When ScAg2 in I4/mmm is calculated with PBE, the enthalpy of formation is -0.30 eV per atom.
We ran PET-MAD-S 1.6 (machine-learned potential) on WMo2 in P-3m1 and found that its enthalpy of formation is 0.00 eV per atom.
When Au1 Ge1 Li1 in P6₃/mmc is calculated with MACE-MPA-0 (machine-learned potential), the enthalpy of formation is -0.38 eV per atom.
When MgCd2Te3 in P3m1 is calculated with PBEsol, the enthalpy of formation is -0.52 eV per atom.
We ran PET-OMAD-S (machine-learned potential) on Cd5 Mg1 in P6̄2m (remark: doubtful: it relaxed to a cell whose proportions differ from the given one's by over 8%) and found that its enthalpy of formation is -0.05 eV per atom.
When In1 N2 Y1 in P3m1 is calculated with PBE (remark: doubtful: it includes the strain energy of another functional's geometry), the enthalpy of formation is -0.69 eV per atom.
We ran PET-MAD-S 1.6 (machine-learned potential) on K1 La1 Te2 in R3̄m and found that its enthalpy of formation is -1.80 eV per atom.
We ran r2SCAN on ordered Hf₀.₂₅Zr₀.₂₅Ti₀.₅N in I4̄m2 and found that its enthalpy of formation is -1.89 eV per atom.
We ran PET-OMat-S (machine-learned potential) on Ni₃C (nickel carbide) in P6₃22 and found that its enthalpy of formation is 0.03 eV per atom. As measured, Ni3C (R-3c) has a formation enthalpy of 9.2 kcal/mol (298 K).
We ran PBEsol on Cs1 Sn1 in Cmcm and found that its enthalpy of formation is -0.23 eV per atom.
When C1 N2 Nb1 Zr2 in I4mm is calculated with PBE (remark: doubtful: it includes the strain energy of another functional's geometry), the enthalpy of formation is -1.41 eV per atom.
We ran r2SCAN on low cristobalite (silica) (remark: doubtful: it includes the strain energy of another functional's geometry) and found that its enthalpy of formation is -3.05 eV per atom. In experiments on it, the formation enthalpy is -909.5 kJ/mol (α-cristobalite, 298 K).
When Cd1 Cl4 Tl2 in I4/mmm is calculated with PBEsol, the enthalpy of formation is -1.01 eV per atom.
When ZnAl2Te4 in I-4 is calculated with r2SCAN, the enthalpy of formation is -0.58 eV per atom.
We ran PBEsol on SrB₆ (strontium hexaboride) in Pm3̄m and found that its enthalpy of formation is -0.44 eV per atom. Experiment gives SrB6 (Pm-3m) a formation enthalpy of -50.4 kcal/mol (298 K).
When Ge1 Hf1 Ni1 in F4̄3m is calculated with vdW-DF-cx, the enthalpy of formation is -0.76 eV per atom.
When HfRhCoAl in P4mm is calculated with MACE-MPA-0 (machine-learned potential), the enthalpy of formation is -0.73 eV per atom.
We ran PET-OMAD-S (machine-learned potential) on P2 Re1 in P6₃/mmc and found that its enthalpy of formation is 0.10 eV per atom.
We ran r2SCAN on W3Ag in Pm-3m and found that its enthalpy of formation is 0.58 eV per atom.
We ran optB88-vdW on L12 ZnPt₃ in Pm3̄m and found that its enthalpy of formation is -0.31 eV per atom.
When Ir1 Ni1 Ru2 in P6̄m2 is calculated with PBEsol, the enthalpy of formation is 0.08 eV per atom.
When rock salt boron phosphide is calculated with MS2, the enthalpy of formation is 0.76 eV per atom. In the lab, BP (F-43m) shows a formation enthalpy of -115 kJ/mol (give or take 0.024, from β-rhombohedral boron and white phosphorus, at 298 K, by fluorine combustion calorimetry).
We ran LDA on Ba1 Sn1 in Cmcm and found that its enthalpy of formation is -0.77 eV per atom.
When vacancy-ordered double perovskite rubidium hexachloroplatinate in Fm3̄m is calculated with PBE (remark: doubtful: it includes the strain energy of another functional's geometry), the enthalpy of formation is -1.27 eV per atom. In the lab, it shows a formation enthalpy of -1245.6 kJ/mol (298 K).
When ordered Sc₀.₂₅Ga₀.₂₅Al₀.₅N in P4̄2m is calculated with MACE-MPA-0 (machine-learned potential), the enthalpy of formation is -1.20 eV per atom.
When ordered Sc₀.₅In₀.₅N in P4/nmm is calculated with PBEsol, the enthalpy of formation is -0.95 eV per atom.
We ran PET-MAD-S 1.6 (machine-learned potential) on Ir1 Nb1 Ru2 in P4/mmm and found that its enthalpy of formation is -0.37 eV per atom.
We ran PBE+D3(BJ) on Li2 Mg1 O2 in P3̄m1 and found that its enthalpy of formation is -2.29 eV per atom.
We ran PET-OMat-S (machine-learned potential) on IrPtAg2 in P4/mmm and found that its enthalpy of formation is 0.31 eV per atom.
We ran vdW-DF-cx on Sb1 Sn1 Ta6 in Pm3̄ (remark: doubtful: it includes the strain energy of another functional's geometry) and found that its enthalpy of formation is -0.05 eV per atom.
When ordered Hf₀.₂₅Ti₀.₇₅N in P4/mmm is calculated with PBE, the enthalpy of formation is -1.72 eV per atom.
When zinc blende ZnTe is calculated with r2SCAN, the enthalpy of formation is -0.57 eV per atom. Experimentally, ZnTe (F-43m) has a formation enthalpy of -28.1 kcal/mol, or -0.609 eV/atom (298 K).